{"compound": "orthorhombic Ga₂ZnInBa", "space_group": "F222, orthorhombic", "method": "GGA-PBEsol", "atomic volume [Å3/atom]": 23.0}
{"compound": "β-vanadium pentoxide", "method": "r2SCAN+D3(BJ)", "atomic volume [Å3/atom]": 11.2, "experiment": "V2O5 (Pmmn): volume 12.65 Å³/atom (diffraction)"}
{"compound": "ZrNb4VN6", "space_group": "R3", "method": "GGA-PBEsol", "remark": "without LO-TO splitting", "highest Γ-point phonon frequency [cm-1]": 676}
{"compound": "tetragonal SnAl₂ZnN₄", "space_group": "I4̄2m, tetragonal", "method": "GGA-PBEsol", "remark": "without LO-TO splitting", "highest Γ-point phonon frequency [cm-1]": 669}
{"compound": "trigonal KCsSbF₆", "space_group": "P3m1, trigonal", "system": "using the CsKBiF₆ cell parameters", "method": "r²SCAN", "DOS within ~0.2 eV of EF [states/eV per atom]": 0.471}
{"compound": "LaY2CuO6", "space_group": "Pm", "method": "GGA-PBEsol", "E_form [eV per atom]": -2.81}
{"compound": "YRhNi", "space_group": "Imma", "method": "HSE", "calculated band gap [eV]": 0.00}
{"compound": "tetragonal PtRu", "space_group": "P4/mmm, tetragonal", "system": "[100]–[001] shear strain: +5.4%", "method": "DFT-LDA", "remark": "without LO-TO splitting", "highest Γ-point phonon frequency [cm-1]": 233}